First-principles data

Within LAK, L12 Au3Pd is found to have a lattice parameter a of 4.190 angstrom. Within HSE06 hybrid DFT, Cr5B3 (I4/mcm) is found to have a lattice parameter a of 5.601 angstrom and a c lattice constant of 10.252 angstrom. Measurements on it find a = 5.473 Å (tetragonal). Within r2SCAN+D4, HoN (Fm-3m) is found to have a lattice parameter a of 4.839 angstrom. Measurements on it find a = 4.87 Å (powder). Within DFT (PBE), zinc-blende AlAs (F-43m) is found to have a lattice parameter a of 5.726 angstrom. Experiment gives it a = 5.661 Å (zincblende, 298 K). alpha-AuTi was studied in BEEF-vdW, where its lattice parameter a equals 3.351 angstrom and its c lattice constant equals 6.203 angstrom. In the lab, AuTi (P4/nmm) shows a = 3.335, c = 6.028 Å. orthorhombic perovskite ScLaO3 was studied in r2SCAN meta-GGA, where its lattice parameter a equals 5.805 angstrom, its lattice parameter b equals 8.109 angstrom and its c lattice constant equals 5.690 angstrom. When it is measured, a = 5.794, b = 8.095, c = 5.678 Å (295 K, on the paper's own axes). WCl6 (R-3) was studied in optB86b-vdW, where its lattice parameter a equals 6.063 angstrom and its c lattice constant equals 16.663 angstrom. In the lab, it shows a = 6.1, c = 16.71 Å (α). Within SCAN, HgTlCl3 (Pnma) is found to have a lattice parameter a of 9.265 angstrom, a lattice parameter b of 4.381 angstrom and a c lattice constant of 13.898 angstrom. Experiment gives it a = 9.16, b = 4.355, c = 14.04 Å (powder X-ray diffraction, on the paper's own axes).